Calculated properties

When TaVS4 (space group Pnc2) is calculated with DFT-PBEsol, the volume is 17.4 Å³/atom. When AlGa6P6As (space group R3m) is calculated with DFT-r2SCAN, the hole mass (harmonic mean over directions) is 0.272 m_e. When AuAlSiSe4 (space group I-4) is calculated with RPA@r²SCAN, the energy of formation is -0.57 eV/atom. When Ag2SiTe3 (space group Cm) is calculated with DFT-r2SCAN, the lattice constant a is 7.800 Å, the lattice constant b is 13.26 Å, the lattice constant c is 7.612 Å, the density is 5.620 g/cm³, the mean distance to the nearest neighbour is 2.599 Å and the β of the conventional cell is 109.8 °. When chalcopyrite CuBSe2 (+0.5% biaxial strain parallel to (100)) is calculated with DFT-HSE06, the theoretical band gap is 2.45 eV. When PbZrO3 (lead(II) zirconate) (space group R-3) is calculated with DD-RSH-CAM, the theoretical smallest direct gap is 5.424 eV. When C14H12N2O4 (space group P-1) (-1.6% biaxial strain parallel to (001)) is calculated with r²SCAN+D3(BJ), the volume is 9.1 Å³/atom. In experiments on unstrained C14H12N2O4 (P-1), the volume is 9.58 Å³/atom (150 K, diffraction). When AgCo (space group P21/m) is calculated with HISS (remark: doubtful: it relaxed to a cell whose proportions differ from the given one's by over 8%; without LO-TO splitting), the top optical phonon is 214 cm-1. We ran DFT-HSE06 on GaB3N2P2 (space group Pm) and found that its density of states within about 0.2 eV of the Fermi level is 0.110 states/eV per atom. When TiFe2NiO6 (space group R3) is calculated with DFT-PBEsol (remark: without LO-TO splitting), the top optical phonon is 604 cm-1. We ran r²SCAN+D3(BJ) on Ba4PdCuZn2 (space group P-6m2) (remark: without LO-TO splitting) and found that its top optical phonon is 166 cm-1. We ran PBE0 on Zn4Pb3Se7 (space group Cm) and found that its volume is 28.9 Å³/atom. We ran SevenNet-l3i5 (machine-learned potential) on AgRbSiCl6 (space group P312) and found that its volume is 30.3 Å³/atom. We ran DFT-r2SCAN on Y3ScGeBiS2 (space group Pm) and found that its energy of formation is -1.60 eV/atom. We ran HSE12s on PdHf2N (space group Cmcm) (uniaxial strain ε = +1% along [100]) and found that its theoretical band gap is 0.00 eV. We ran DFT-r2SCAN on SnHgAg2STe3 (space group Cc) and found that its shear modulus (Hill average) is 12.90 GPa, its Young's modulus (Hill average) is 35.17 GPa, its Poisson's ratio (Hill average) is 0.363, its longitudinal speed of sound in a polycrystal is 3.092 km/s, its transverse speed of sound in a polycrystal is 1.435 km/s and its elastic Debye temperature is 152.4 K. When AlCuNi (space group Imma) (at 4.5 gigapascals) is calculated with rVV10, the density of states within about 0.2 eV of the Fermi level is 0.509 states/eV per atom. When Zn2Co3B2 (space group Cmmm) is calculated with PBEsol+SOC, the net moment is 0.16 μB/atom. We ran DFT-HSE06 on In2Sc2P3F3 (space group C2) (uniaxial strain ε = +1.5% along [010]) and found that its theoretical smallest direct gap is 1.404 eV, its energy relative to the unstrained cell is 0.597 meV/atom and its uniaxial stress, positive in tension is 0.678 GPa. When PdCo (space group Pmma) is calculated with MS2, the net moment is 1.14 μB/atom. In the lab, PdCo (phase not stated) shows a saturation moment per atom of 1.16 μB. When GaYN2 (space group P3m1) is calculated with DFT-r2SCAN, the elastic constant C33 is 228.1 GPa, the elastic constant C44 is 25.77 GPa, the Poisson's ratio (Hill average) is 0.362, the longitudinal speed of sound in a polycrystal is 6.003 km/s, the transverse speed of sound in a polycrystal is 2.793 km/s and the elastic Debye temperature is 381.7 K. We ran EAM (force field) on σ-AlTa2 (space group P42/mnm) (+2.4% biaxial strain parallel to (110)) and found that its energy relative to the unstrained cell is 13.68 meV/atom and its mean in-plane stress, positive in tension is 4.984 GPa. When Zr2TiS5Se (space group Cm) (-0.75% biaxial strain parallel to (001)) is calculated with PBE0, the theoretical band gap is 1.79 eV. When NiFeP (space group P-62m) is calculated with TPSS, the volume is 10.7 Å³/atom. When Ni2PtSc3 (space group P4/mmm) is calculated with DFT-r2SCAN, the lattice constant a is 3.193 Å, the lattice constant c is 9.602 Å, the density is 7.586 g/cm³ and the mean distance to the nearest neighbour is 2.749 Å. We ran HSE06+D3 on C4H8N2O2Se (space group P-1) (-3% uniaxial strain along [010]) (remark: doubtful: the differences between the cells may be largely numerical noise or rounding) and found that its energy relative to the unstrained cell is 0.321 meV/atom. When SmInTeSe (space group R3m) is calculated with SevenNet-0 (machine-learned potential), the energy of formation is -1.17 eV/atom. We ran OFR2 on NiAs-type AlAs (space group P63/mmc) and found that its density of states within about 0.2 eV of the Fermi level is 0.187 states/eV per atom and its mean Fermi velocity is 6.701 10⁵ m/s. When Ta2Ir5Co (space group Amm2) (-1% biaxial strain in the (001) plane) is calculated with DFT-r2SCAN, the theoretical band gap is 0.00 eV. We ran AM05 on monoclinic Cu2GeS3 (space group Cc) and found that its theoretical band gap is 0.17 eV. In experiments on it, the band gap is 1.59 eV (exciton photoluminescence). We ran DFT-HSE06 on ordered Cs1.5Rb0.5Se (space group P-4m2) and found that its volume is 48.8 Å³/atom. When ZrFeCoGa (space group F-43m) is calculated with optPBE-vdW (remark: without LO-TO splitting), the top optical phonon is 235 cm-1.